trigonal Au3Cu2 [P-3m1, trigonal], +2.4% axial strain in the [11-20] direction
functional: BEEF-vdW
electronic density of states near the Fermi level (within about 0.2 eV): 0.320 states/eV per atom
uniaxial stress (+ tensile, − compressive): 0.280 GPa

trigonal Se2TaTe2Zr [P-3m1, trigonal], at 1 GPa
functional: HSE06+D3(BJ)
electronic density of states near the Fermi level (within about 0.2 eV): 0.372 states/eV per atom

tetragonal CoInPd2 [P4/mmm, tetragonal]
functional: r2SCAN meta-GGA
electronic density of states near the Fermi level (within about 0.2 eV): 0.412 states/eV per atom
⟨vF⟩: 4.634 10⁵ m/s
spin polarization ratio near the Fermi energy: -49.20 %
polycrystalline shear modulus in the Voigt-Reuss-Hill approximation: 58.07 GPa
E_Hill: 154.2 GPa
elastic stiffness coefficient c11: 199.9 GPa

rhombohedral Hf2InN [R-3m, rhombohedral], uniaxially strained by +2% along [11-20], zero transverse strain
functional: r2SCAN meta-GGA
electronic density of states near the Fermi level (within about 0.2 eV): 0.397 states/eV per atom
E(ε) − E(0): 5.653 meV per atom
uniaxial stress (+ tensile, − compressive): 5.246 GPa

monoclinic ordered Ta0.5Nb0.5N [Cm, monoclinic]
functional: r2SCAN meta-GGA
electronic density of states near the Fermi level (within about 0.2 eV): 0.250 states/eV per atom

Ti6Al2P [P-62m]
functional: rSCAN
electronic density of states near the Fermi level (within about 0.2 eV): 0.722 states/eV per atom

orthorhombic CGeSi [Ima2, orthorhombic], at 6 GPa
functional: GFN1-xTB (tight binding)
remark: doubtful: it relaxed to a cell whose proportions differ from the given one's by over 8%
electronic density of states near the Fermi level (within about 0.2 eV): 0.289 states/eV per atom

hexagonal scandium monotelluride [P6_3/mmc, hexagonal]
functional: HISS
remark: doubtful: the k-mesh, or the interpolation on it, may be too coarse
electronic density of states near the Fermi level (within about 0.2 eV): 0.440 states/eV per atom

monoclinic CrFeRu2Ta2 [C2/m, monoclinic], +3% axial strain in the [100] direction
functional: DFT (PBEsol)
electronic density of states near the Fermi level (within about 0.2 eV): 1.080 states/eV per atom
spin polarization ratio near the Fermi energy: -12.38 %
largest local magnetic moment (spin contribution): 1.375 Bohr magnetons
E(ε) − E(0): 11.77 meV per atom
uniaxial stress (+ tensile, − compressive): 8.690 GPa

monoclinic Fe4Ge4HfSr [C2/m, monoclinic]
functional: SCAN
electronic density of states near the Fermi level (within about 0.2 eV): 0.539 states/eV per atom
spin polarization ratio near the Fermi energy: -21.61 %
largest local magnetic moment (spin contribution): 2.431 Bohr magnetons

V5W4 [P-3m1]
functional: DFT (PBEsol)
electronic density of states near the Fermi level (within about 0.2 eV): 0.959 states/eV per atom

CsCl-type iron monoaluminide
functional: r2SCAN meta-GGA
remark: doubtful: the cell's symmetry or starting geometry may have kept it from a lower structure
electronic density of states near the Fermi level (within about 0.2 eV): 1.393 states/eV per atom
⟨vF⟩: 2.920 10⁵ m/s
spin polarization ratio near the Fermi energy: -76.49 %
largest local magnetic moment (spin contribution): 2.186 Bohr magnetons
measured: ordered moment 0 μB (for Fe)

cubic Laves phase Ni2Pu
functional: PBEsol+SOC
electronic density of states near the Fermi level (within about 0.2 eV): 2.029 states/eV per atom
largest local magnetic moment (spin contribution): 4.352 Bohr magnetons
maximum absolute local orbital moment: 2.267 Bohr magnetons

W5Ta [P4/mmm]
functional: DFT (PBEsol)
electronic density of states near the Fermi level (within about 0.2 eV): 0.403 states/eV per atom

tetragonal FeGaPt2 [I4/mmm, tetragonal], -1% axial strain in the [001] direction
functional: WC
electronic density of states near the Fermi level (within about 0.2 eV): 0.758 states/eV per atom
⟨vF⟩: 3.115 10⁵ m/s
spin polarization ratio near the Fermi energy: -68.97 %
largest local magnetic moment (spin contribution): 2.837 Bohr magnetons
E(ε) − E(0): 0.903 meV per atom
uniaxial stress (+ tensile, − compressive): -1.634 GPa

Zr6MoCu [Pmmm]
functional: HSE06 hybrid DFT
electronic density of states near the Fermi level (within about 0.2 eV): 0.857 states/eV per atom

cubic MnMo2Zr [F-43m, cubic]
functional: r2SCAN meta-GGA
electronic density of states near the Fermi level (within about 0.2 eV): 0.811 states/eV per atom
⟨vF⟩: 4.054 10⁵ m/s

La2Pd2Au3 [C2/m]
functional: DFT (PBEsol)
electronic density of states near the Fermi level (within about 0.2 eV): 0.440 states/eV per atom

cubic CoLaZn3 [Pm-3m, cubic]
functional: optB88-vdW+SOC
electronic density of states near the Fermi level (within about 0.2 eV): 0.793 states/eV per atom
largest local magnetic moment (spin contribution): 0.017 Bohr magnetons

monoclinic Ag2NiO4Pb [P2/m, monoclinic]
functional: BEEF-vdW
remark: not the ground state
electronic density of states near the Fermi level (within about 0.2 eV): 0.159 states/eV per atom
spin polarization ratio near the Fermi energy: 86.28 %
largest local magnetic moment (spin contribution): 1.499 Bohr magnetons

rhombohedral AgBaGaPd [R3m, rhombohedral]
functional: DFT (PBEsol)
electronic density of states near the Fermi level (within about 0.2 eV): 0.580 states/eV per atom
⟨vF⟩: 5.205 10⁵ m/s
polycrystalline shear modulus in the Voigt-Reuss-Hill approximation: 19.87 GPa
E_Hill: 53.09 GPa
elastic stiffness coefficient c11: 101.6 GPa
elastic stiffness coefficient c12: 50.66 GPa

orthorhombic SnTi5 [Cmmm, orthorhombic]
functional: HISS
remark: doubtful: the average over energy may be far from the value at the Fermi level itself, and can even change the other way
electronic density of states near the Fermi level (within about 0.2 eV): 0.439 states/eV per atom

CoAgRu6 [P2/m]
functional: AM05
electronic density of states near the Fermi level (within about 0.2 eV): 1.112 states/eV per atom
spin polarization ratio near the Fermi energy: -17.15 %
largest local magnetic moment (spin contribution): 1.433 Bohr magnetons

VPt2Se5Te [P3m1]
functional: r2SCAN+rVV10
electronic density of states near the Fermi level (within about 0.2 eV): 0.352 states/eV per atom
spin polarization ratio near the Fermi energy: 63.72 %
polycrystalline shear modulus in the Voigt-Reuss-Hill approximation: 18.89 GPa
E_Hill: 49.38 GPa
elastic stiffness coefficient c11: 123.2 GPa
elastic stiffness coefficient c12: 75.12 GPa